First-principles data

formula	space group	system	theory	remark	result	measured
hafnium tantalum carbide HfTaC2	R-3m	-	vdW-DF2	-	formation energy -0.9 eV per atom	-
Nb3Se4	P63/m	-	r2SCAN+SOC	-	average DOS within approximately ±0.4 eV of the Fermi level 0.419 states/eV per atom	-
BaO6BrCl	Cc	+0.8% biaxial strain in the (010) plane	MACE-MPA-0+D3(BJ) (machine-learned potential)	-	volume 18 Å3/atom	-
In3Se2S	Cm	-	PBE+D3(BJ)	-	directionally averaged hole effective mass (harmonic mean) 0.151 m_0	-
GdAu3Al7 intermetallic	R-3c	-	DFT-r2SCAN	-	average DOS within approximately ±0.4 eV of the Fermi level 0.179 states/eV per atom; spin polarisation near the Fermi level -6.74 %; largest on-site spin moment 7.115 Bohr magnetons	-
GaAlP2	R3m	-3% biaxial strain in the (0001) plane	GFN1-xTB (tight binding)	-	volume 22 Å3/atom	-
cubic lutetium dihydride	-	-	DFT-PBE	without LO-TO splitting	maximum zone-center phonon frequency (no LO-TO splitting) 1178 cm-1	highest zone-centre phonon 1200 cm⁻¹ (powder, Raman spectroscopy)
Sb4Se3Te3	-	isolated sheet, +2.25% uniaxial strain along a shortest lattice vector, other dimensions held	DFT-PBEsol	-	electron affinity χ 4.9 eV	-
niobium(IV) sulfide	-	isolated sheet	DFT-PBEsol	-	average DOS within approximately ±0.2 eV of the Fermi level 0.842 states/eV per atom; mean in-plane stiffness (2D Young's modulus) 93.09 N/m	-
Al2SeS	-	isolated sheet, +6% biaxial strain in its plane	revPBE	doubtful	directionally averaged hole effective mass (harmonic mean) 1.788 m_0	-
PtCu5 intermetallic	P-3m1	-	DFT-PBE	doubtful: it includes the strain energy of another functional's geometry	formation energy 0.0 eV per atom	-
InScSTe2	-	isolated sheet, -1% biaxial strain in its plane	DFT (LDA)	-	elastic strain energy 2.135 meV per atom; average in-plane stress σ_2D (+ tensile, − compressive) -1.155 N/m	-
K2As2SnS6	P-3	-1.5% uniaxial strain along [11-20]	DFT-PBE	-	elastic strain energy 1.007 meV per atom; longitudinal stress in uniaxial tension (+) or compression (−) -0.785 GPa	-
Li4Ag2ZnSi	R3m	-	MACE-MPA-0 (machine-learned potential)	-	Hill-averaged shear modulus G_H 25.61 GPa; VRH-averaged elastic modulus E 65.48 GPa; elastic tensor component C11 103.4 GPa; elastic tensor component C12 29.21 GPa; elastic tensor component C13 17.81 GPa; elastic tensor component C33 107.0 GPa	-
titanium niobium nitride TiNb5N6	R32	-	DFT-r2SCAN	-	volumetric mass density 7.882 g/cc; mean nearest-neighbor separation 2.190 angstrom; length of lattice vector a 5.136 angstrom; c lattice constant 16.50 angstrom; average distance from the Ti site to its 6 nearest neighbors 2.187 angstrom	-
Zn4Te3S	P-43m	-	DFT-PBEsol	without LO-TO splitting	maximum zone-center phonon frequency (no LO-TO splitting) 261 cm-1	-